Computed values

PBEsol run on Nb3Au (space group Pm-3n), +0.5% biaxial strain in the (110) plane (remark: without LO-TO splitting) finished: highest phonon wavenumber at q = 0 (without LO–TO splitting) = 232 1/cm
vdW-DF-C09 run on orthorhombic PbSnS2 (space group Amm2, no. 38) (remark: without LO-TO splitting) finished: highest phonon wavenumber at q = 0 (without LO–TO splitting) = 248 1/cm
r2SCAN run on trigonal ordered Zn0.5Hg0.5Se0.5Te0.5 (space group P3m1, no. 156), biaxial ε_∥ = +3%, (001) plane (remark: without LO-TO splitting) finished: highest phonon wavenumber at q = 0 (without LO–TO splitting) = 212 1/cm
HSE06+D3 run on 1T-hafnium diselenide, uniaxial [1-100] strain of +0.8% (remark: without LO-TO splitting) finished: highest phonon wavenumber at q = 0 (without LO–TO splitting) = 227 1/cm
PET-OMat-S (machine-learned potential) run on trigonal In8N5P3 (space group P3m1, no. 156) (remark: without LO-TO splitting) finished: highest phonon wavenumber at q = 0 (without LO–TO splitting) = 510 1/cm
r2SCAN run on orthorhombic Ca2CdSbBi (space group Cmc2_1, no. 36) (remark: without LO-TO splitting) finished: highest phonon wavenumber at q = 0 (without LO–TO splitting) = 226 1/cm
r2SCAN run on anhydrite (calcium sulfate) (space group Cmcm, no. 63), uniaxial [100] strain of +0.8% (remark: without LO-TO splitting) finished: highest phonon wavenumber at q = 0 (without LO–TO splitting) = 1149 1/cm; vs observed: unstrained CaSO4 (Cmcm): highest zone-centre phonon = 1160 cm⁻¹ (Raman)
PET-OMat-S (machine-learned potential) run on tetragonal platinum(II) sulfide, biaxial ε_∥ = -0.8%, (110) plane (remark: without LO-TO splitting) finished: highest phonon wavenumber at q = 0 (without LO–TO splitting) = 457 1/cm
PBEsol run on tetragonal BaNiRhGe2 (space group I-4m2, no. 119) (remark: without LO-TO splitting) finished: highest phonon wavenumber at q = 0 (without LO–TO splitting) = 272 1/cm
PBEsol run on cubic Li3As (lithium arsenide) (space group Pm-3n, no. 223) (remark: without LO-TO splitting) finished: highest phonon wavenumber at q = 0 (without LO–TO splitting) = 560 1/cm
PBEsol run on rhombohedral PdPt2Sb2 (space group R-3m, no. 166), uniaxial [1-100] strain of +2% (remark: without LO-TO splitting) finished: highest phonon wavenumber at q = 0 (without LO–TO splitting) = 189 1/cm
r2SCAN run on rhombohedral Na4BaAs2 (space group R-3m, no. 166) (remark: without LO-TO splitting) finished: highest phonon wavenumber at q = 0 (without LO–TO splitting) = 219 1/cm
PET-MAD-S 1.6 (machine-learned potential) run on Sn5GeSi3C (space group Cm), at 1.5 GPa (remark: without LO-TO splitting) finished: highest phonon wavenumber at q = 0 (without LO–TO splitting) = 572 1/cm
GFN1-xTB (tight binding) run on zinc-blende Si0.5Ge0.5 (space group F-43m, no. 216), biaxial ε_∥ = +2.4%, (110) plane (remark: without LO-TO splitting) finished: highest phonon wavenumber at q = 0 (without LO–TO splitting) = 322 1/cm; vs observed: Si0.5Ge0.5 (diamond-type random alloy, Fd-3m): highest zone-centre phonon = 490 cm⁻¹ (film, 300 K, Raman scattering)
EAM (force field) run on A15 Ti3Pt, strained +3% in shear between [001] and [110] (remark: without LO-TO splitting) finished: highest phonon wavenumber at q = 0 (without LO–TO splitting) = 419 1/cm
PET-OMat-S (machine-learned potential) run on rhombohedral W2NiAl3 (space group R-3m, no. 166) (remark: without LO-TO splitting) finished: highest phonon wavenumber at q = 0 (without LO–TO splitting) = 570 1/cm
PBEsol run on orthorhombic CaZrF6 (calcium hexafluorozirconate) (space group Cmme, no. 67) (remark: without LO-TO splitting) finished: highest phonon wavenumber at q = 0 (without LO–TO splitting) = 585 1/cm; vs observed: CaZrF6 (Fm-3m): highest zone-centre phonon = 637 cm⁻¹ (powder, 295 K, micro-Raman)
PET-OMat-S (machine-learned potential) run on tetragonal Cd4SbAsBr2 (space group I-4, no. 82), same cell size and shape as Cd4SbAsI2 (remark: without LO-TO splitting) finished: highest phonon wavenumber at q = 0 (without LO–TO splitting) = 204 1/cm
r2SCAN+rVV10 run on r-boron nitride (space group R3m, no. 160) (remark: without LO-TO splitting) finished: highest phonon wavenumber at q = 0 (without LO–TO splitting) = 1364 1/cm; vs observed: highest zone-centre phonon = 1366 cm⁻¹ (rhombohedral, ABC stacking, powder, Raman spectroscopy)
r2SCAN run on monoclinic YScO4 (space group Cm, no. 8) (remark: without LO-TO splitting) finished: highest phonon wavenumber at q = 0 (without LO–TO splitting) = 921 1/cm
PBEsol run on tetragonal ordered In0.2Ga0.4Al0.4Sb (space group I-4m2, no. 119) (remark: without LO-TO splitting) finished: highest phonon wavenumber at q = 0 (without LO–TO splitting) = 326 1/cm
MACE-MPA-0 (machine-learned potential) run on In5AlAs2Sb4 (space group P3m1), +1% biaxial strain in the (0001) plane (remark: without LO-TO splitting) finished: highest phonon wavenumber at q = 0 (without LO–TO splitting) = 298 1/cm
SevenNet-0 (machine-learned potential) run on monoclinic AgPt7Ge2 (space group Cm, no. 8) (remark: doubtful: it relaxed to a cell whose proportions differ from the given one's by over 8%; without LO-TO splitting) finished: highest phonon wavenumber at q = 0 (without LO–TO splitting) = 211 1/cm
r2SCAN run on rhombohedral ZnGa4P4S (space group R3m, no. 160), biaxial ε_∥ = +1.5%, (11-20) plane (remark: without LO-TO splitting) finished: highest phonon wavenumber at q = 0 (without LO–TO splitting) = 374 1/cm